Simulation summary

Crystal	Symmetry	Method	Mean atomic volume [Å^3/atom]	lab value
TlSbO3	R-3	rev-vdW-DF2	18.1	TlSbO3 (P6322): volume 17.40 Å³/atom (diffraction)
tetragonal Fe3Al2Ge3	P-4n2, No. 118	LDA	12.6	-
RbOsF6	R-3	r2SCAN	15.9	-
tetragonal CaIr4Ga4	I4/mmm, No. 139	r2SCAN	16.2	-
KHg4As3	R-3m	r2SCAN	27.6	-
orthorhombic ThRuSe3	Pnma, No. 62	r2SCAN+rVV10	21.5	-
orthorhombic La2NiMnO6	Pmma, No. 51	r2SCAN	11.6	-
Sr2PdO3	Immm	PBE	15.5	volume 15.10 Å³/atom (diffraction)